{"formula": "Li3Ru2ZnP3", "sg": "P4/nmm", "case": "no spin", "xc": "r²SCAN", "volume [Å³/atom]": 15.4}
{"formula": "monoclinic Cl3CrTl", "sg": "C2/c", "xc": "GGA-PBE", "magnetic moment [μB/atom]": 0.00}
{"formula": "tetragonal ClCs4I3", "sg": "P4/mmm", "xc": "r²SCAN+rVV10", "density [g/cm³]": 4.51, "cohesive energy [eV/atom]": 3.01}
{"formula": "D019 Fe3Ga", "sg": "P63/mmc", "xc": "r²SCAN", "volume [Å³/atom]": 12.2, "measured": "Fe3Ga (Pm-3m): volume 12.45 Å³/atom (diffraction)"}
{"formula": "tetragonal Ba2O7PdSi2", "sg": "P-421m", "xc": "r²SCAN", "calculated band gap [eV]": 1.54}
{"formula": "monoclinic Nb2O6V", "sg": "P21/c", "xc": "r²SCAN+U", "volume [Å³/atom]": 11.6}
{"formula": "cobaltkieserite (CoSO4·H2O)", "xc": "r²SCAN", "volume [Å³/atom]": 9.8, "measured": "volume 9.82 Å³/atom (diffraction)"}
{"formula": "LiInS2", "sg": "Pna21", "xc": "TASK", "calculated excess of the least direct gap over the band gap in TASK [eV]": 0.00}